First-principles data

CsLaMoO5 (space group P4/nmm), at 3 GPa / HSE06@PBE / computed band gap: 4.93 eV
TiO2-II (space group Pbcn) / HSEsol / computed band gap: 4.17 eV; vs lab value: TiO2 (Pbcn): band gap = 3.18 eV (powder, nanostructure, valence-loss EELS and UV-VIS diffuse reflectance)
ZrTaNb4N6 (space group P3m1), at 10 GPa / PW91 / computed band gap: 0.00 eV
monoclinic LiYO2, +1.2% biaxial strain in the (001) plane / HSE06@PBE / computed band gap: 5.66 eV
AgCuS (space group Cmcm), -1.2% uniaxial strain along [100] / HSEsol / computed band gap: 0.91 eV; vs lab value: unstrained AgCuS (room-temperature orthorhombic (beta), Cmc21): band gap = 0.9 eV (optical diffuse reflectance)
ordered W0.5Mo0.5S1.75Se0.25 (space group Pm), -2.4% biaxial strain in the (001) plane / HSE06@PBE / computed band gap: 1.50 eV
ordered Hf0.75Zr0.25O2 (space group Pm-3m) / GW (G₀W₀@PBE) / computed band gap: 4.83 eV
TiGeO4 (space group P-4m2), at 8 GPa / PW91 / computed band gap: 1.99 eV
Ba3TaTi2O9 (space group P4/mmm), +3.38% shear strain between [100] and [001] / DFT-r2SCAN / computed band gap: 0.00 eV
ordered Ga0.5Al0.5N (space group P3m1) / GW (G₀W₀@PBE) / computed band gap: 4.30 eV
RbYCr2O6 (space group P4/mmm), spins alternating (001) planes / DFT-PBE / computed band gap: 0.00 eV
ordered Ge0.5Si0.5O2 (space group C2), -1.2% biaxial strain in the (001) plane / HSE06@PBE / computed band gap: 6.07 eV